PBE predicts that the (110) facet of tetragonal ordered Zr₀.₅Ti₀.₅N [P4/mmm] (6.7 Å thick layer) has a surface energy σ of 1.2 J/m2. PBEsol gives chalcopyrite CdGeAs₂ a cell parameter a of 5.944 angstrom, a lattice constant c of 11.31 angstrom, a ρ of 5.567 g/cm^3, an average nearest-neighbor distance of 2.492 angstrom and a shortest interatomic distance of 2.448 angstrom. In the lab, it shows a = 5.943, c = 11.217 Å (tetragonal) and a density of 5.6 g/cm³ (chalcopyrite, pycnometric). PBEsol predicts that the (001) surface of HfZrO4 [P21/m] (7.1 Å film) (remark: doubtful: the cells may differ in a second way, such as a distortion that only some of them made, so their differences needn't come from the stated change) has a conduction band minimum below the vacuum level of 2.3 eV. PBE gives the (110) facet of tetragonal BeZnO₂ [I4̄2d] (9.1 Å thick layer) an average nearest-neighbor distance of 1.701 angstrom, a film thickness t from the outermost nuclear positions of 7.944 angstrom and a shortest interatomic distance of 1.538 angstrom. PBE gives monoclinic LiPSe₂ [Cc] a ρ of 3.691 g/cm^3, an average nearest-neighbor distance of 2.399 angstrom, a cell parameter a of 12.33 angstrom, a lattice constant b of 5.580 angstrom, a lattice constant c of 5.534 angstrom and a lattice angle β of the conventional cell of 112.2 deg. HSE06@PBE gives a freestanding sheet of monoclinic ordered WSe₁.₅S₀.₅ [Cm] (1 layer thick) (remark: doubtful) a conduction band minimum below the vacuum level of 3.4 eV. PBE gives a sheet of AlB3N4 a mean in-plane stiffness (2D Young's modulus) of 182.3 N/m. optB88-vdW predicts that a sheet of Pt3Se4S2 [R3] (2 layers) (remark: doubtful) has a conduction band minimum below the vacuum level of 4.5 eV. LDA gives rhombohedral Zr₅CN₄ [R3̄m] (remark: doubtful: it includes the strain energy of another functional's geometry) a heat of formation of -2.0 eV/atom. PBE predicts that Cr2CN [P-3m1] has a heat of formation of -0.2 eV/atom. LDA predicts that trigonal PtS₂ [P3̄m1] has a mean atomic volume of 17 Å³ per atom. When PtS2 (P-3m1) is measured, the volume is 18.26 Å³/atom (diffraction). PBE+D3(BJ) predicts that a sheet of TiS2 [P-3m1] (2 layers) has a workfunction of 5.8 eV.